Computed values

| Formula | Symmetry | System | experiment | Method | Result |
|---|---|---|---|---|---|
| rhombohedral ordered MgSe0.5S0.5 | R-3m, #166 | - | - | HSE | volume 18.9 Å³/atom |
| TaMoN | P4/nmm | - | - | r²SCAN+rVV10 | density 13.13 g/cm³; energy above competing phases 10 meV/atom; cohesive energy 7.28 eV/atom; states at Fermi level 0.23 per eV per atom |
| orthorhombic ZnGaAsS | Pmn21, #31 | - | - | r²SCAN | formation energy -0.68 eV/atom |
| orthorhombic Sm3Ru | Pnma, #62 | - | - | r²SCAN | density 8.15 g/cm³; energy above competing phases -3 meV/atom; states at Fermi level 0.79 per eV per atom |
| NiAl2O4 | Imma | - | - | r²SCAN+U+rVV10 | volume 9.2 Å³/atom |
| InCrO3 | R3c | - | - | r²SCAN | bulk modulus 196 GPa |
| orthorhombic LiHf2N3 | Immm, #71 | (010) slab | - | r²SCAN | surface energy 1.36 J/m2 |
| B1 TiC | - | treated as non-magnetic | TiC (Fm-3m): formation enthalpy = -186 kJ/mol (298 K, calorimetry) | r²SCAN | formation energy -0.98 eV/atom |